Simulation summary

- Cr4NiGaS8 (F-43m): DFT-PBEsol net moment 0.76 μB/atom
- TaVIr<sub>2</sub>O<sub>8</sub> (No. 71), (001) plane strained biaxially by +1%: DFT-HSE06 net moment 0.00 μB/atom
- WCrSi<sub>2</sub>C<sub>4</sub> (No. 156), same cell size and shape as WMoSi<sub>2</sub>C<sub>4</sub>: OFR2 net moment 0.28 μB/atom
- MnZn<sub>2</sub>CoSe<sub>4</sub> (No. 111), under uniaxial strain of +0.75% in the [001] direction: SCAN net moment 1.00 μB/atom
- Cr2FeAl (Pmmm), +2.4% biaxial strain in the (001) plane: BLYP (remark: doubtful) net moment 0.23 μB/atom
- FeSi<sub>2</sub> (No. 69): v2-sregTM net moment 0.00 μB/atom
- ScNiCoIn (No. 216), same cell size and shape as ScIrCoIn: DFT (LDA) net moment 0.08 μB/atom
- NiAgTe (F-43m), on the lattice of NiCuTe: MGGAC net moment 0.00 μB/atom
- GdAgO2 (R-3m): DD-RSH-CAM net moment 1.75 μB/atom
- Cu2CoBaO4 (P4/mmm, No. 123), on the lattice of SrCoCu2O4: mTASK net moment 0.29 μB/atom
- V2Zn5Pt (C222): DFT-r2SCAN net moment 0.52 μB/atom
- L12 PtNi3 (Pm-3m), +1% biaxial strain in the (110) plane: SCAN net moment 0.74 μB/atom; vs experimental value: unstrained PtNi3 (Cu3Au type, Pm-3m): saturation moment per atom = 0.415 μB (0 K, ordered state)
- FeNi<sub>3</sub>B<sub>2</sub> (No. 42): DFT-HSE06 (remark: not the ground state) net moment 0.56 μB/atom
- SrCuBr<sub>4</sub> (No. 140): HSEsol net moment 0.17 μB/atom
- SrMoF6 (P312): BEEF-vdW net moment 0.25 μB/atom
- Fe<sub>2</sub>Pt<sub>2</sub>Al (No. 12): optB88-vdW net moment 1.08 μB/atom
- MgVO<sub>3</sub> (No. 63), under uniaxial strain of -2% in the [001] direction: r2SCAN+SOC net moment 0.20 μB/atom
- CrNi<sub>5</sub> (No. 65), same cell size and shape as WNi<sub>5</sub>: OFR2 net moment 0.67 μB/atom
- TaFe<sub>2</sub>Ni (No. 123), under an applied pressure of 2.5 GPa: mBEEF net moment 0.70 μB/atom
- MoFeCoPb (No. 216), same cell size and shape as CrFeCoPb: DFT (LDA) net moment 0.64 μB/atom
- TiMnRhGe (No. 216), same cell size and shape as TiMnRhSn: DFT-r2SCAN (remark: doubtful) net moment 0.75 μB/atom
- GdVO<sub>4</sub> (No. 125): DFT-PBEsol net moment 1.17 μB/atom
- CrCu<sub>8</sub> (No. 139): DFT-HSE06 net moment 0.50 μB/atom
- EuGe2 (I4/mmm): DFT-r2SCAN net moment 2.27 μB/atom
- AuBe5-type ZrNi<sub>5</sub>: DFT-PBEsol net moment 0.08 μB/atom
- TiCl<sub>3</sub> (No. 148), under an applied pressure of 3 GPa: TASK net moment 0.25 μB/atom
- FrRuF<sub>6</sub> (No. 148): r2SCAN+SOC net moment 0.37 μB/atom
- LuCoPO (No. 129): DFT-PBEsol net moment 0.11 μB/atom
- Rb<sub>2</sub>CrF<sub>5</sub> (No. 123): DFT-PBEsol net moment 0.00 μB/atom
- FeCuC5N6O (I4mm), -2.4% biaxial strain in the (001) plane: DSH net moment 0.07 μB/atom
- MnFeNiGa (No. 44): SCAN+rVV10 net moment 1.03 μB/atom; vs experimental value: MnFeNiGa (F-43m): saturation moment per atom = 0.8625 μB (5 K, SQUID magnetometry)
- NbCoMo<sub>4</sub> (No. 65): DFT-PBEsol net moment 0.29 μB/atom